Experiment gives unstrained SnO2 (P42/mnm) a band gap of 3.6 eV (300 K, optical). Within DD-r²SCANH, rutile SnO2 [P42/mnm] (+3% shear strain between [100] and [001]) is found to have a calculated minimum direct band gap of 3.697 eV.
Within r²SCAN+rVV10, CdAlPS [R3m] (remark: doubtful: it includes the strain energy of another functional's geometry) is found to have an E_form of -0.78 eV per atom.
MgK₂ZnH₅F [#107] was studied in r²SCAN+D4, where its electron effective mass equals 0.38 m0.
Within HSE06, BaCaBiH [#187] is found to have a calculated VBM–CBM gap of 1.08 eV.
Ti₂Ge [#139] was studied in PET-MAD-S 1.6 (machine-learned potential), where its mean atomic volume equals 15.9 Å3/atom.
In experiments on TaS2 (2H, P63/mmc), the highest zone-centre phonon is 404 cm⁻¹ (single crystal, 300 K, Raman spectroscopy). 4Hb-TaS₂ was studied in r²SCAN+D3(BJ) (remark: without LO-TO splitting), where its highest-frequency Γ mode without LO–TO splitting equals 398 cm-1.
BaSr2Pb3S6 [C2/m] was studied in PBEsol, where its lowest zone-center optical phonon frequency (negative if imaginary) equals 46.07 cm-1, its average high-frequency dielectric constant equals 7.519 and its long-wavelength refractive index n∞ averaged over polarisation directions equals 2.742.
Within HSE12, NaLiZrF₆ [#149] is found to have a calculated VBM–CBM gap of 9.85 eV.
ordered ZnS₀.₂₅Se₀.₇₅ [#8] was studied in revM11, where its calculated minimum direct band gap equals 7.275 eV.
Within rVV10, P₂S₃ [#62] is found to have a harmonic mean of the directional hole effective masses of 0.709 m0.
Sc₂S₂O₆ClF [#6] was studied in PBEsol, where its static relative permittivity equals 8.6.
Within PET-MAD-S 1.6 (machine-learned potential), NbRuGe [#187] is found to have a mean atomic volume of 15.4 Å3/atom.
Within HSE06, Pb₅C₂Ge₃ [#8] is found to have a mean density of states in a window of roughly ±0.2 eV centred on EF of 0.098 states/eV per atom.
Nb₇Au [#123] (P = 16 GPa) was studied in r²SCAN+SOC, where its mean atomic volume equals 16.6 Å3/atom.
Within PET-OMat-S (machine-learned potential), YTlPbI₆ [#149] is found to have a shear modulus (VRH average) of 4.05 GPa, a Hill-averaged Young's modulus of 10.75 GPa, an elastic stiffness coefficient c11 of 19.93 GPa, an elastic stiffness coefficient c12 of 11.06 GPa, an elastic stiffness coefficient c13 of 7.04 GPa and an elastic stiffness coefficient c33 of 10.56 GPa.
Within MACE-MPA-0 (machine-learned potential), Sr₂PdPtAs₂ [#7] is found to have a mean atomic volume of 23.9 Å3/atom.